Simulation summary

monoclinic HfO2 (space group P21/c), +3% shear strain between [010] and [001]; HSE06+BSE; n at 589 nm including e–h interaction 2.221; vs experiment: HfO2 (monoclinic, P21/c): refractive index 2.03 (film, at 550 nm, spectroscopic ellipsometry)
CuVO3 (space group Im-3), +1.6% biaxial strain in the (111) plane; DFT (PBEsol); theoretical band-gap energy 0.00 eV